First-principles data

When unstrained ZnS (F-43m) is measured, the highest zone-centre phonon is 277.5 cm⁻¹ (16 K, Raman scattering). When zinc(II) sulfide (ZnS) (P3m1) (-1.5% biaxial strain in the (10-10) plane, other dimensions held) is calculated with Stillinger-Weber (force field) (remark: without LO-TO splitting), the highest phonon wavenumber at q = 0 (without LO–TO splitting) is 487 cm^-1. We ran GGA-PBEsol on calcite-type gallium orthoborate (+0.8% uniaxial strain along [0001]) (remark: without LO-TO splitting) and found that its highest phonon wavenumber at q = 0 (without LO–TO splitting) is 1231 cm^-1.